{"compound": "orthorhombic thallium lithium selenide (TlLi3Se2)", "space_group": "Cmme, #67", "method": "DFT (PBEsol)", "density [g/cm3]": 3.430, "average nearest-neighbor distance [angstrom]": 2.495, "lattice parameter along the a axis [angstrom]": 7.528, "b-axis lattice constant [angstrom]": 9.380, "lattice parameter c [angstrom]": 10.51, "average distance from the Tl site to its 2 nearest neighbors [angstrom]": 2.970}
{"compound": "tetragonal La-Pd-Ru-Sn compound LaPdRuSn2", "space_group": "I-4m2, #119", "system": "-1.6% uniaxial strain parallel to [001]", "method": "DFT (PBEsol)", "density of states N(E) averaged over approximately EF ± 0.2 eV [states/eV per atom]": 0.710, "strain energy [meV/atom]": 1.343, "uniaxial stress (+ tensile, − compressive) [GPa]": -1.081}
{"compound": "HfNbCN", "space_group": "P3m1", "method": "PET-OMat-S (machine-learned potential)", "c44 [GPa]": 65.52, "νH": 0.300, "longitudinal acoustic velocity (polycrystalline average) [km s⁻¹]": 6.197, "S-wave velocity of the polycrystalline material [km s⁻¹]": 3.314, "Debye temperature (elastic) [K]": 482.0}
{"compound": "dolomite MgCaC2O6", "space_group": "R-3, #148", "system": "(0001) plane strained biaxially by -1.2%", "method": "HSE06@PBE", "calculated minimum direct energy gap [eV]": 7.702}
{"compound": "rock-salt YN", "space_group": "Fm-3m", "system": "-0.8% biaxial strain in the (001) plane", "method": "PBE0", "calculated minimum direct energy gap [eV]": 2.252, "measured": "unstrained YN (Fm-3m): smallest direct gap = 1.45 eV (powder, optical absorption edge)"}
{"compound": "cubic SnAsF", "space_group": "F-43m, #216", "system": "pressure: 6 GPa", "method": "DFT (PBE)", "average volume per atom [Å^3/atom]": 18.7}
{"compound": "tetragonal Co-Ni-Al compound CoNiAl2", "space_group": "P4/mmm, #123", "system": "pressure: 1.5 GPa", "method": "EAM (force field)", "lowest zone-center optical phonon frequency (negative if imaginary) [cm-1]": 174.2}
{"compound": "hexagonal indium gallium aluminum sulfide (In2GaAlS6)", "space_group": "P-6m2, #187", "method": "HSE06@PBE", "calculated energy gap [eV]": 1.30}